Simulation summary

| Formula | Space group | System | Theory | Remark | Result | experiment |
|---|---|---|---|---|---|---|
| Ta$_{2}$SSe$_{3}$ | #160 | - | SCAN | doubtful | DOS within ~0.4 eV of E$_{F}$ 0.587 states/eV per atom | - |
| BaSrAs$_{4}$O$_{12}$ | #10 | - | MACE-MPA-0 (machine-learned potential) | - | average volume per atom 13.6 Å³ per atom | - |
| Mg$_{3}$ZnO$_{4}$ | #221 | - | PBE | - | structural energy difference relative to the R$\bar{3}$m form -2.99 meV/atom | - |
| γ-molybdenum monocarbide | #187 | +1% [0001] uniaxial strain | PBE | without LO-TO splitting | highest phonon wavenumber at q = 0 (without LO–TO splitting) 582 cm-1 | - |
| hcp yttrium | #194 | at 1.5 gigapascals | MEAM (force field) | - | average volume per atom 32.1 Å³ per atom | Y (P63/mmc) at ambient pressure: volume 33.01 Å³/atom (diffraction) |
| Li$_{8}$NbO$_{6}$ | #148 | - | PBE | - | lattice parameter a 5.449 Å; length of lattice vector c 15.47 Å; density ρ 3.061 g/cm^3; mean distance to the closest neighbouring atom 1.938 Å | - |
| iridium monosilicide (IrSi) | #216 | - | WC | doubtful: it includes the strain energy of another functional's geometry | structural energy difference relative to the Pnma form 618.2 meV/atom | - |
| CdMnS$_{2}$ | #164 | - | PBEsol | not the ground state; without LO-TO splitting | highest phonon wavenumber at q = 0 (without LO–TO splitting) 260 cm-1 | - |
| FeB-type TiSi | Pnma | +3% biaxial strain in the (001) plane | PBE | - | DOS within ~0.2 eV of E$_{F}$ 0.311 states/eV per atom | - |
| In4TeSeS2 | - | sheet | LDA | doubtful | ionisation energy 5.69 eV | - |
| hexagonal-diamond germanium | #194 | biaxially strained by -0.75% in the (0001) plane | PBE | - | minimum optical phonon frequency ω$_{min}$ at the Γ point (imaginary modes negative) 50.22 cm-1 | - |
| B2 AlNi | - | - | EAM (force field) | - | bulk elastic modulus 100 GPa | bulk modulus 166 GPa |